Calculated properties

Within PBEsol, CsCdGaCl6 [P312] is found to have a computed E_gap of 3.6 eV. A15 tungsten was studied in GFN1-xTB (tight binding), where its volume per atom equals 18 A^3/atom. As measured, it has a volume of 16.42 Å³/atom (diffraction). Sn2Ge2STe3 [R3m] was studied in r²SCAN, where its a equals 4.233 Å, its c-axis length equals 44.38 Å, its volumetric mass density equals 5.771 g/cm^3, its average nearest-neighbor distance equals 2.847 Å, its minimum distance from Sn to its nearest neighbors equals 2.737 Å and its longest Sn bond length in the first coordination shell equals 3.444 Å. SrIn2SnO6 [R-3] was studied in MACE-MPA-0+D3(BJ) (machine-learned potential), where its bulk elastic modulus equals 90 GPa. Ga3AlPAs3 [Pmm2] (uniaxial strain ∥ [010]: +0.75%) was studied in GFN1-xTB (tight binding), where its volume per atom equals 23 A^3/atom. Within r²SCAN, ordered Cd0.75Hg0.25Te [Pmm2] (remark: without LO-TO splitting) is found to have a highest Γ-point phonon frequency of 151 cm⁻¹. Within r²SCAN, Ti2VSi2 [P4/mbm] (uniaxial strain ∥ [110]: +1%) (remark: without LO-TO splitting) is found to have a highest Γ-point phonon frequency of 490 cm⁻¹. Ta2CuPdAl2 [C2/m] was studied in PBEsol, where its volume per atom equals 15 A^3/atom. Within r²SCAN, tetragonal hafnium oxide (under uniaxial strain of +4.5% in the [001] direction, other dimensions fixed) is found to have a computed direct band gap of 5.402 eV. In experiments on unstrained HfO2 (phase not stated), the smallest direct gap is 5.9 eV. Within PBEsol, MgCd2Zn2Se5 [Imm2] (remark: doubtful) is found to have a static dielectric constant ε0 of 10. V3Ta2NbC6 [P4mm] was studied in OFR2, where its ΔEf equals -0.6 eV/atom. CuBiOTe [P4/nmm] (under uniaxial strain of +1.5% in the [100] direction, other dimensions fixed) was studied in HSE06 (remark: doubtful), where its computed E_gap equals 0.4 eV. Experimentally, unstrained CuBiOTe (P4/nmm) has a band gap of 0.4 eV (approximate value). Within r²SCAN, Ba2Rh2Zn [R-3m] (-1.6% equibiaxial strain in (0001)) (remark: without LO-TO splitting) is found to have a highest Γ-point phonon frequency of 229 cm⁻¹. Mn2GaB6 [R-3m] was studied in r²SCAN (remark: without LO-TO splitting), where its highest Γ-point phonon frequency equals 884 cm⁻¹. Within HSE06, TiCo2Si [Fm-3m] is found to have a frequency of the lowest Γ-point optical mode (negative values denote imaginary frequencies) of 249.7 cm⁻¹. V2MoSi [Ama2] was studied in HSE06, where its volume per atom equals 13 A^3/atom. Sc2VZn [P4/mmm] was studied in HISS (remark: not the ground state; doubtful), where its electronic density of states near the Fermi level (within about 0.2 eV) equals 0.507 states/eV per atom and its average Fermi velocity equals 4.023 10⁵ m/s. Zr2Si [P-62m] was studied in HSE06, where its electronic density of states near the Fermi level (within about 0.2 eV) equals 0.416 states/eV per atom. Within optB88-vdW, WNbGe2 [P-6m2] is found to have a ΔEf of 0.1 eV/atom. Cd4SbAs3Br4 [Cm] was studied in rVV10, where its Hill shear modulus equals 11.65 GPa, its E_VRH equals 28.61 GPa, its max. Γ phonon freq. (computed cell) equals 234.6 cm⁻¹, its ν (Hill average) equals 0.228, its aggregate compressional wave velocity VP equals 2.515 km s⁻¹ and its vt (polycrystal) equals 1.493 km s⁻¹. Sc2InAlN4 [R3m] was studied in MACE-MPA-0 (machine-learned potential), where its Hill shear modulus equals 114.7 GPa, its E_VRH equals 288.0 GPa, its single-crystal elastic constant C11 equals 380.1 GPa, its single-crystal elastic constant C12 equals 133.2 GPa, its single-crystal elastic constant C13 equals 91.05 GPa and its single-crystal elastic constant C33 equals 376.7 GPa. CaF2-type nickel disilicide (+2.25% biaxial strain parallel to (110), zero out-of-plane strain) was studied in r²SCAN, where its electronic density of states near the Fermi level (within about 0.2 eV) equals 0.282 states/eV per atom, its average Fermi velocity equals 6.756 10⁵ m/s, its total energy per atom referenced to zero strain equals 14.72 meV atom⁻¹ and its average of the two in-plane principal stresses (tension taken as positive) equals 7.462 GPa. VAl2W3 [P4/mmm] was studied in vdW-DF3-opt2, where its electronic density of states near the Fermi level (within about 0.2 eV) equals 0.730 states/eV per atom. Within MS-PBEl, NbZn2 [P6/mmm] is found to have a volume per atom of 15 A^3/atom. Measurements on NbZn2 (P63/mmc) find a volume of 15.02 Å³/atom (diffraction). Within HSE06, Ir3Co [Pm-3m] (same cell size and shape as Ir3Rh) is found to have a magnetic moment per atom of 0.8 μ_B/atom. Within r2SCAN-L, AgCuAsO4 [I-4] (remark: doubtful: the gap is so narrow that the bands may be inverted) is found to have an electron effective mass m* of 2.13 m₀. chalcopyrite copper aluminum disulfide (uniaxial strain ∥ [001]: +3%) was studied in mBEEF, where its total energy per atom referenced to zero strain equals 2.762 meV atom⁻¹ and its uniaxial stress (+ tensile, − compressive) equals 1.653 GPa. Ba2Sr2P2O [I4/mmm] (+1% equibiaxial strain in (001)) was studied in HSE06, where its lattice strain perpendicular to the (001) planes equals -0.519 %. Within PBEsol, Sr4S3O [C2/m] is found to have a ΔEf of -2.2 eV/atom. Within PET-OMat-S (machine-learned potential), Fe2Si [P-3m1] is found to have a volume per atom of 11 A^3/atom. Within PBEsol, Ni3As2O8 [P-1] is found to have a Hill shear modulus of 40.66 GPa, an E_VRH of 107.1 GPa, a largest atomic spin magnetic moment of 1.533 μB, a ν (Hill average) of 0.317, an aggregate compressional wave velocity VP of 5.499 km s⁻¹ and a vt (polycrystal) of 2.849 km s⁻¹. BeZn2SeTe2 [P63mc] was studied in PBE0, where its volume per atom equals 25 A^3/atom.